Calculated properties

PBE gives NbWSSe3 [P3m1, no. 156] an electronic DOS in a window of about ±0.2 eV centered on the Fermi energy of 0.488 states/eV per atom.
PBE predicts that L12 Pd3Fe has a C12 of 142.2 GPa, a C44 of 93.88 GPa, a largest local magnetic moment (spin contribution) of 3.255 Bohr magnetons, a VRH Poisson's ratio of 0.324, a polycrystalline longitudinal elastic wave velocity v_l of 4.970 km s⁻¹ and a v_t (polycrystal) of 2.539 km s⁻¹. In experiments on it, the C44 is 90 GPa (L12 ordered (Cu3Au type), 80 K) and the ordered moment is 2.73 μB (ordered AuCu3 type, for Fe).
PBEsol gives MnCr2Se4 [C2/m, no. 12] (remark: doubtful) an electronic DOS in a window of about ±0.2 eV centered on the Fermi energy of 0.268 states/eV per atom and a spin polarization near the Fermi level of 33.36 %.
PBE gives alpha-quartz SiO2 [P3221] (+3% uniaxial strain along [0001]) an average lateral strain of -0.240 %.
PBEsol gives K2Au3 [Immm, no. 71] an average volume per atom of 26.2 Å³/atom. Measurements on it find a volume of 27.04 Å³/atom (diffraction).
PBEsol predicts that Ga2NP [P3m1, no. 156] has a Voigt–Reuss–Hill shear modulus of 59.26 GPa, an E_VRH of 151.2 GPa, a C11 of 185.1 GPa, a C12 of 71.91 GPa, a C13 of 64.00 GPa and a C33 of 244.4 GPa.
SevenNet-0 (machine-learned potential) predicts that h-BN-type magnesium monoxide (under 12 GPa) has an average volume per atom of 10.5 Å³/atom. Experiment gives MgO (Fm-3m) at ambient pressure a volume of 9.44 Å³/atom (diffraction).
PET-OMAD-S (machine-learned potential) predicts that cubic perovskite BiAlO3 (under 2.5 GPa) has a ΔH relative to R3c of 57.84 meV/atom.
PBEsol gives LiAgS2 [Pnnm, no. 58] (ε_[001] = +1.5%, uniaxial) a computed minimum direct energy gap of 0.789 eV.
LDA predicts that ordered TiS0.5Se1.5 [P3m1, no. 156] has an electronic DOS in a window of about ±0.2 eV centered on the Fermi energy of 0.308 states/eV per atom.
r2SCAN+D3(BJ) gives In8TeSSe6 [Cm] (-1.6% biaxial strain in the (100) plane) an average volume per atom of 29.4 Å³/atom.
EAM (force field) predicts that TiW [Cmmm] (+2% biaxial strain in the (001) plane) has an elastic strain energy of 15.30 meV/atom and a direction-averaged in-plane stress σ_ip (positive for tension) of 7.101 GPa.